{"formula": "SrAgRhH6", "sg": "F-43m", "case": "on the lattice of CaAgRhH6", "xc": "PBEsol", "softest optical mode frequency at q = 0 (negative if unstable) [cm⁻¹]": -96.73, "mean electronic dielectric constant ε_∞": 6.041, "direction-averaged n(0)": 2.458, "birefringence (n_e − n_o)": 0.000}
{"formula": "MoNbSi4", "sg": "No. 12", "xc": "SevenNet-l3i5 (machine-learned potential)", "mean atomic volume [Å3/atom]": 14.2}
{"formula": "Mg2PtZn3", "sg": "R-3m", "xc": "AM05", "electronic DOS in a window of about ±0.2 eV centered on the Fermi energy [states/eV per atom]": 0.261}
{"formula": "SnSi3", "sg": "Cmcm", "case": "-2% biaxial strain in the (001) plane", "xc": "GFN1-xTB (tight binding)", "strain energy per atom [meV atom⁻¹]": 8.488, "avg. in-plane stress (+ = tension) [GPa]": -2.904}
{"formula": "TiNbMo4", "sg": "P-3m1", "xc": "PBEsol", "electronic DOS in a window of about ±0.2 eV centered on the Fermi energy [states/eV per atom]": 0.713, "Hill-averaged shear modulus G_H [GPa]": 80.62, "Young's modulus E in the Hill approximation [GPa]": 216.9, "c11 [GPa]": 341.0, "c12 [GPa]": 163.7, "c13 [GPa]": 200.3}
{"formula": "ordered Mg0.5Zn0.5Te", "sg": "No. 115", "xc": "r2SCAN", "mean phonon thermal conductivity κ_ph at a temperature of 300 K [W m⁻¹ K⁻¹]": 12.68, "κ_L perpendicular to c at room temperature [W m⁻¹ K⁻¹]": 13.24, "c-axis component of the lattice thermal conductivity tensor at room temperature [W m⁻¹ K⁻¹]": 11.55, "average lattice thermal conductivity of the isotopically pure crystal at room temperature [W m⁻¹ K⁻¹]": 13.21}
{"formula": "rock-salt OZn", "xc": "PBEsol+D4", "remark": "without LO-TO splitting", "highest-frequency Γ mode without LO–TO splitting [cm⁻¹]": 243, "lab value": "OZn (P63mc): highest zone-centre phonon = 551.7 cm⁻¹ (single crystal, 10 K, inelastic neutron scattering)"}
{"formula": "CGe4Si3", "sg": "No. 6", "case": "biaxial ε_∥ = -1.2%, (100) plane", "xc": "PBEsol", "theoretical band-gap energy [eV]": 0.00}
{"formula": "rock-salt AsIn", "case": "biaxial ε_∥ = +1%, (001) plane", "xc": "GFN1-xTB (tight binding)", "mean atomic volume [Å3/atom]": 19.9, "lab value": "unstrained AsIn (F-43m): volume = 27.79 Å³/atom (diffraction)"}
{"formula": "AuCuIn", "sg": "No. 74", "xc": "PBEsol", "bulk modulus K [GPa]": 99}
{"formula": "AgCu2InS4", "sg": "No. 121", "case": "constrained to the AgCu2GaS4 lattice", "xc": "r2SCAN", "electronic DOS in a window of about ±0.2 eV centered on the Fermi energy [states/eV per atom]": 0.611}
{"formula": "Ag3BiSe4", "sg": "No. 12", "xc": "r2SCAN", "lattice parameter along the a axis [Å]": 11.03, "b lattice parameter [Å]": 8.062, "length of lattice vector c [Å]": 4.186, "theoretical density [g/cm³]": 7.568, "mean distance to the closest neighbouring atom [Å]": 2.683, "β (conventional cell) [deg]": 90.54}
{"formula": "Al4P3N", "sg": "P-43m", "xc": "HSE06", "remark": "doubtful: it includes the strain energy of another functional's geometry", "heat of formation [eV/atom]": -0.73}
{"formula": "HfZrO4", "sg": "Pmn21", "xc": "DD-RSH-CAM+SOC", "theoretical band-gap energy [eV]": 5.49}
{"formula": "Cl3Cu", "sg": "No. 12", "case": "uniaxially strained by -3.6% along [001], zero transverse strain", "xc": "HSE06+D3(BJ)", "magnetic moment per atom [Bohr magnetons per atom]": 0.00}
{"formula": "CsCuMgSe2", "sg": "No. 67", "xc": "DD-RSH-CAM", "theoretical band-gap energy [eV]": 4.39}